Simulation summary

[RPBE] LaPd3Se4 in Pm-3n, slab: large (remark: +0.83 eV on another face): DFT (RPBE) adsorption energy for O* = 1.08 eV
[r2SCAN meta-GGA] hcp Co in P63/mmc, No. 194: atomic volume = 10.6 A^3/atom; vs observed: volume 11.07 Å³/atom (diffraction)
[r2SCAN meta-GGA] rhombohedral CuZn7Co15ThS32 in R3m, No. 160: D_calc = 4.89 g/cc, signed distance to the hull of all other phases (positive above) = 46 meV atom⁻¹, cohesive energy of the solid = 4.00 eV/atom
[r2SCAN meta-GGA] hexagonal PtPb (10-10) in P63/mmc, No. 194: Ead (intact H2S, r2SCAN) = -0.26 eV
[RPBE] trigonal NiRuPt4 (0001) in P3m1, No. 156, slab: large: DFT (RPBE) adsorption energy for O* = 1.94 eV, adsorption energy of OH calculated with the RPBE functional = 1.20 eV, energy of adsorption of O minus that of OH using the Hammer–Hansen–Nørskov revised PBE (RPBE) functional = 0.74 eV
[DD-RSH-CAM with spin-orbit coupling] RbBaZrNbO6 in P4/nmm: computed bandgap difference (lowest direct − fundamental, DD-RSH-CAM) = 0.00 eV
[HSE06 hybrid DFT] monoclinic InAlSe3 in Cc, No. 9: computed minimum direct energy gap = 2.57 eV, computed fundamental gap including spin–orbit effects = 2.49 eV
[r2SCAN meta-GGA] rhombohedral ordered Mg0.5Hg0.5Se in R-3m, No. 166: magnetic moment per atom = 0.00 μB/atom
[r2SCAN+rVV10] tetragonal Sm5TlSi2 in I4/mcm, No. 140: D_calc = 7.77 g/cc, signed distance to the hull of all other phases (positive above) = -20 meV atom⁻¹, total density of states (TDOS) at EF = 0.80 per eV per atom
[r2SCAN+rVV10] orthorhombic BaNbO3 in Cmcm, No. 63: ΔEf = -3.15 eV/atom
[r2SCAN+rVV10] orthorhombic Cd14TiSe16 in Pma2, No. 28, interstitial copper atom (remark: may include the filling of a band): binding energy of a single interstitial Cu atom = -0.18 eV
[r2SCAN meta-GGA] tetragonal Mo13As2 in I4/mmm, No. 139: ΔEf = -0.01 eV/atom
[HSE06 hybrid DFT] tetragonal BaAcMgFeO5 in P4mm, No. 99: atomic volume = 14.2 A^3/atom
[r2SCAN+rVV10] hexagonal LiB in P63/mmc, No. 194: D_calc = 1.37 g/cc, signed distance to the hull of all other phases (positive above) = 21 meV atom⁻¹, cohesive energy of the solid = 4.16 eV/atom, total density of states (TDOS) at EF = 0.17 per eV per atom
[r2SCAN meta-GGA] triclinic Y6HfTcSi8O28 in P1, No. 1: B0 = 114 GPa
[r2SCAN meta-GGA] Ba2MgPoO6 in Fm-3m: atomic volume = 14.3 A^3/atom